First-principles data

Within hybrid DFT (HSE06), RbK₂VBr₆ [R3] is found to have a sizes of the largest moments within atomic spheres (V) of 1.85 μB.
Within hybrid DFT (HSE06), LaCrF₆ [R3̄m] is found to have a sizes of the largest moments within atomic spheres (Cr) of 2.41 μB.
Within hybrid DFT (HSE06), KCrF₃ [P4/mmm] is found to have a sizes of the largest moments within atomic spheres (Cr) of 3.14 μB. In experiments on KCrF3 (monoclinic perovskite (I112/m), C2/m), the ordered moment is 3.34 μB (for Cr, 10 K, neutron powder diffraction).
YCu₄Au₃O₁₂ [Im3̄] was studied in hybrid DFT (HSE06), where its sizes of the largest moments within atomic spheres (Cu) equals 1.03 μB.